How well do first-principles methods describe KCu4Se3 (P4/mmm)?

Lattice constant c. Calculations give 9.86 Å with r²SCAN and 9.734 Å with GGA-PBEsol. Experiment gives 9.72 Å.

Lattice constant a. Calculations give 3.969 Å with r²SCAN and 3.932 Å with GGA-PBEsol. In the lab it is 4.018 Å.

Resistivity at 300 K. Calculations give 77.05 μΩ cm with GGA-PBEsol and 82 μΩ cm with r²SCAN. In the lab it is 180 μΩ cm (single crystal, 300 K, dc four-probe).